BaTm2ZnO5 (Pnma): calculated and measured properties

### Volume
| source | value | notes |
|---|---|---|
| r²SCANh | 13.21 Å³/atom | calculated |
| LDA | 12.65 Å³/atom | calculated |
| PBE+D3 | 13.36 Å³/atom | calculated |
| r²SCAN+D3 | 13.15 Å³/atom | calculated |
| PBE0 | 13.3 Å³/atom | calculated |
| HSE06 | 13.3 Å³/atom | calculated |
| B3LYP | 13.76 Å³/atom | calculated |
| r2SCAN | 13.28 Å³/atom | calculated |
| PBE | 13.67 Å³/atom | calculated |
| r²SCAN+rVV10 | 13.13 Å³/atom | calculated |
| PBEsol | 13.07 Å³/atom | calculated |
| HSE06+D3 | 12.91 Å³/atom | calculated |
| r²SCAN0 | 13.11 Å³/atom | calculated |
| revPBE | 13.99 Å³/atom | calculated |
| lab | 13.57 Å³/atom | diffraction |

### Static dielectric constant
| source | value | notes |
|---|---|---|
| r²SCAN0 | 16.7 | calculated |
| LDA | 18 | calculated |
| r²SCAN+D3 | 17.5 | calculated |
| HSE06 | 19 | calculated |
| r²SCANh | 17.5 | calculated |
| PBE+D3 | 19.9 | calculated |
| PBE0 | 18.8 | calculated |
| PBE | 21.9 | calculated |
| HSEsol | 17.6 | calculated |
| PBEsol | 19.5 | calculated |
| r2SCAN | 18.1 | calculated |
| revPBE+D3 | 19.9 | calculated |
| HSE06+D3 | 17 | calculated |
| r²SCAN+D4 | 17.8 | calculated |
| lab | 16.1 | at 9.9 GHz |